Sn3SSe5 (#146), -1.5% biaxial strain in the (0001) plane by LAK => effective mass of electrons 0.33 m0
ZrSi2O6 (#5) by DFT-PBEsol => effective mass of electrons 0.60 m0
Ba3ZrNb2O9 (#164) by DFT-PBEsol => DOS within ~0.4 eV of E_F 0.224 states/eV per atom, modulus of rigidity (Hill average) 93.62 GPa, Young's modulus (Voigt–Reuss–Hill average) 239.0 GPa, single-crystal elastic constant C11 296.9 GPa, single-crystal elastic constant C12 111.9 GPa, single-crystal elastic constant C13 125.6 GPa
gallium selenide, sheet by DFT-r2SCAN => electron affinity χ 3.58 eV
Ga3N2Sb (P3m1) by MACE-MPA-0 (machine-learned potential) => mean atomic volume 17.1 A^3/atom
ReO3-type tungsten trioxide, +1.5% biaxial strain in the (110) plane by DFT-PBE (remark: doubtful) => effective mass of electrons 0.24 m0; vs measured: unstrained WO3 (P21/c): electron mass = 0.9 m_e (298 K, approximate value)
tin diselenide, sheet by DFT-HSE06 => electron affinity χ 5.01 eV
ordered Zr0.5Ti0.5O2 (#119) by DFT-PBE => calculated smallest direct gap 2.446 eV; vs measured: Zr0.5Ti0.5O2 (alloy, Pbcn): band gap = 3.65 eV (diffuse reflectance at room temperature)
tungsten disulfide, sheet, +2% biaxial strain in its plane by DFT-PBE => frequency of the lowest Γ-point optical mode (negative values denote imaginary frequencies) 280.4 1/cm
CsAg4Se3 (P4/mmm) by PET-OMAD-S (machine-learned potential) => modulus of rigidity (Hill average) 9.89 GPa, Young's modulus (Voigt–Reuss–Hill average) 27.06 GPa, single-crystal elastic constant C11 46.76 GPa, single-crystal elastic constant C12 27.61 GPa, single-crystal elastic constant C13 29.62 GPa, single-crystal elastic constant C33 40.16 GPa
cubic perovskite SrNbO3 (Pm-3m), -3% uniaxial strain along [001] by DFT-PBE => DOS within ~0.2 eV of E_F 0.228 states/eV per atom
Sc2Se2Te, sheet, +3.6% biaxial strain in its plane by MACE-MPA-0+D3(BJ) (machine-learned potential) => frequency of the lowest Γ-point optical mode (negative values denote imaginary frequencies) 54.91 1/cm
alpha-mercuric iodide (#137), -2.4% biaxial strain in the (001) plane by PBE+D3(BJ) => unit cell dimension a 4.305 Å, lattice parameter c 12.76 Å, mass per unit volume 6.384 g cm⁻³, mean nearest-neighbor separation 2.827 Å, minimum distance from I to its nearest neighbors 2.827 Å, maximum distance from I to its first-shell neighbors 2.827 Å; vs measured: unstrained HgI2 (red tetragonal, P42/nmc): density = 6.28 g/cm³ (298 K); unstrained HgI2 (red, tetragonal (C13), P42/nmc): a = 4.357 Å
ordered ZnS0.8Se0.2 (#160) by PET-OMAD-S (machine-learned potential) => formation energy from the elements -0.79 eV/atom
TmVNi3B (P6/mmm) by DFT-PBE => mean atomic volume 12.7 A^3/atom
GdPtAu3B (#191) by PBE+U => formation energy from the elements -0.21 eV/atom